First-principles data

| formula | space group | system | theory | cell volume per atom [Å³/atom] | measured |
|---|---|---|---|---|---|
| δ-TiH2 | - | at 1.5 GPa | r2SCAN | 7 | TiH2 (Fm-3m) at ambient pressure: volume = 7.42 Å³/atom (diffraction) |
| Ga2AlP3 | Imm2 | - | PET-MAD-S 1.6+D3(BJ) (machine-learned potential) | 20 | - |